Simulation summary

When 2H-NbSe2 (#194) is calculated with r2SCAN+rVV10, the cell volume per atom is 23 Å^3/atom. As measured, NbSe2 (P63/mmc) has a volume of 21.44 Å³/atom (diffraction). We ran r2SCAN on Mg1 Na1 Nb1 O4 (#74) and found that its cell volume per atom is 12 Å^3/atom. We ran r2SCAN on Gd2 O6 W1 (#68) and found that its cell volume per atom is 13 Å^3/atom. When Ag2 Ba1 Hg2 O4 (#125) is calculated with r2SCAN+rVV10, the cell volume per atom is 18 Å^3/atom. As measured, it has a volume of 18.11 Å³/atom (diffraction). When Li3 Nb1 S4 (#121) is calculated with r2SCAN, the cell volume per atom is 22 Å^3/atom. When Hg1 O1 (#148) is calculated with r2SCAN+rVV10, the cell volume per atom is 19 Å^3/atom. Measurements on Hg1 O1 (Imm2) find a volume of 16.13 Å³/atom (diffraction). When NdLuO3 (Pnma) is calculated with PBE, the cell volume per atom is 15 Å^3/atom. We ran HSE06 on F6 Mn2 Zn1 (#12) and found that its cell volume per atom is 13 Å^3/atom. We ran r2SCAN+rVV10 on Au1 Lu1 Te2 (#166) and found that its cell volume per atom is 28 Å^3/atom. When Bi1 I1 O1 (#129) is calculated with HSE06, the cell volume per atom is 27 Å^3/atom. Experiment gives it a volume of 24.16 Å³/atom (diffraction). When Zn2P2S6 (C2/m) is calculated with r2SCAN, the cell volume per atom is 21 Å^3/atom. When Te6ICl2 (Cm) is calculated with r2SCAN+rVV10, the cell volume per atom is 34 Å^3/atom. We ran PBEsol on Mn1 O6 Pt3 (#65) and found that its cell volume per atom is 11 Å^3/atom. When F3 Mn1 Na1 (#43) is calculated with r2SCAN+U, the cell volume per atom is 14 Å^3/atom. When F3 Mn1 Na1 (Pnma) is measured, the volume is 12.76 Å³/atom (diffraction). We ran r2SCAN on O4 Ta1 Y1 (#141) and found that its cell volume per atom is 15 Å^3/atom. Experimentally, O4 Ta1 Y1 (P2/c) has a volume of 12.22 Å³/atom (diffraction). When Ag1 Al5 La2 Pd2 (#72) is calculated with r2SCAN, the cell volume per atom is 20 Å^3/atom. We ran r2SCAN on Mn4RuPd3 (I4/mmm) and found that its cell volume per atom is 14 Å^3/atom. When LaNi2AsN (Cmcm) is calculated with r2SCAN, the cell volume per atom is 15 Å^3/atom. We ran r2SCAN+rVV10 on Ca1 Li1 Sb1 (#62) and found that its cell volume per atom is 24 Å^3/atom. When N2 Nb1 Ta1 (#82) is calculated with r2SCAN, the cell volume per atom is 11 Å^3/atom. We ran r2SCAN on U2Mn3FeGe4 (P4/nmm) and found that its cell volume per atom is 18 Å^3/atom. When Na2BeO2 (Ibam) is calculated with r2SCAN, the cell volume per atom is 10 Å^3/atom. Experiment gives Na2BeO2 (P21) a volume of 11.89 Å³/atom (diffraction). When orthorhombic YFeO3 (Pnma) is calculated with PBE, the cell volume per atom is 11 Å^3/atom. As measured, it has a volume of 11.19 Å³/atom (diffraction). When C4 Ir1 Ta1 W3 (#186) is calculated with r2SCAN, the cell volume per atom is 11 Å^3/atom. We ran r2SCAN+rVV10 on CsRb2Au3Bi2 (P63/mmc) and found that its cell volume per atom is 35 Å^3/atom. When Ni5 Rb2 Se5 (#47) is calculated with r2SCAN, the cell volume per atom is 21 Å^3/atom. We ran PBE on Ni1 Se1 Te1 (#156) and found that its cell volume per atom is 21 Å^3/atom. We ran r2SCAN+U on Na7Fe3O10 (C2) and found that its cell volume per atom is 11 Å^3/atom. We ran PBE on Cr2Os (Fd-3m) and found that its cell volume per atom is 12 Å^3/atom. When Ag2 Ba1 Cs1 Te4 (#107) (without spin polarization) is calculated with r2SCAN+rVV10, the cell volume per atom is 33 Å^3/atom. We ran r2SCAN+D4 on zavaritskite (BiOF) (P4/nmm) and found that its cell volume per atom is 14 Å^3/atom. Measurements on it find a volume of 14.57 Å³/atom (diffraction). We ran r2SCAN on Cu1 Ga1 Pd2 (#139) and found that its cell volume per atom is 14 Å^3/atom.